Formula & Symmetry & System & expt. & Method & Average volume per atom [Å3/atom] \\
\hline
double perovskite TiCa$_2$SiO$_6$ & - & - & volume = 10.17 Å³/atom (diffraction) & PET-OMat-S (machine-learned potential) & 10.5 \\
zinc-blende SiGe & F$\bar{4}$3m, #216 & P = 4 GPa & - & DFT (LDA) & 19.9 \\
NaPSeTe & P3m1, #156 & P = 3 GPa & - & PBE+D3 & 29.0 \\
Ta3WS8 & Imm2 & -1.2% biaxial strain in the (010) plane & - & DFT (LDA) & 17.0 \\
CaPbTi2O6 & I-42m & - & - & DFT-PBEsol & 11.6 \\
SnSi5C6 & P3m1 & +0.8% uniaxial strain along [0001] & - & DFT-PBE & 11.5 \\
Li5ScN2Te & P4/mmm & - & - & PET-OMat-S (machine-learned potential) & 15.8 \\
zeta-diniobium pentoxide & - & +1.6% uniaxial strain parallel to [010] & unstrained Nb2O5 (C2/c): volume = 11.91 Å³/atom (diffraction) & DFT-PBEsol & 12.1 \\
Zn$_2$SSe & R3m, #160 & - & - & DFT-PBE & 21.8 \\
Au2AgSb & P-6m2 & - & - & SevenNet-l3i5 (machine-learned potential) & 20.2 \\
NbTaZr$_2$N$_4$ & P2/m, #10 & P = 8 GPa & - & PET-OMAD-S (machine-learned potential) & 10.8 \\
Hf2CoPd2Si4 & Imm2 & - & - & DFT-PBEsol & 16.5 \\
SnSi$_3$ & P$\bar{4}$m2, #115 & - & - & GFN1-xTB (tight binding) & 24.1 \\
Al$_3$Cu$_2$ & P$\bar{3}$m1, #164 & - & - & PET-OMat-S (machine-learned potential) & 14.9 \\
Al4P3N & P-43m & - & - & PBE+D3 & 17.4 \\
GaInSb$_2$ & F$\bar{4}$3m, #216 & - & - & DFT-PBE & 33.3 \\